formula; space group; system; functional; theoretical band gap [eV]; measured
CsPbTlCl6; P312; -; DFT-PBEsol; 2.03; -
ScIrSi3; I4mm; -; PBEsol+SOC; 0.00; -
Nb2Ta4Mo3; P-3m1; -; HISS; 0.00; -
In5PSb4; I-4; -; SCAN; 0.00; -
YSi2NbO8; I-4m2; -; DFT-PBEsol; 2.76; -
SrHfCu4Al2; P-6m2; constrained to the CaHfCu4Al2 lattice; DFT-r2SCAN; 0.00; -
ordered Cu2Sn0.5Ge0.5S3; Cm; +3% (100) biaxial strain, out-of-plane dimension fixed; HSEsol; 0.39; -
ZrV2C2; Immm; constrained to the ZrTa2C2 lattice; DFT-HSE06; 0.00; -
Nb3CrC4; Pm-3m; +1% biaxial strain parallel to (001); MS1; 0.00; -
CdHOBr; P6_3mc; +3% biaxial strain parallel to (0001); DFT-r2SCAN; 2.23; -
ordered Mg0.5Zn0.5SiSb1.5P0.5; P1; uniaxially strained by +1.6% along [001], zero transverse strain; DFT-HSE06; 1.25; -
Y2Fe2CSi2; C2/m; -; mBEEF; 0.00; band gap 0 eV (a metal, no gap)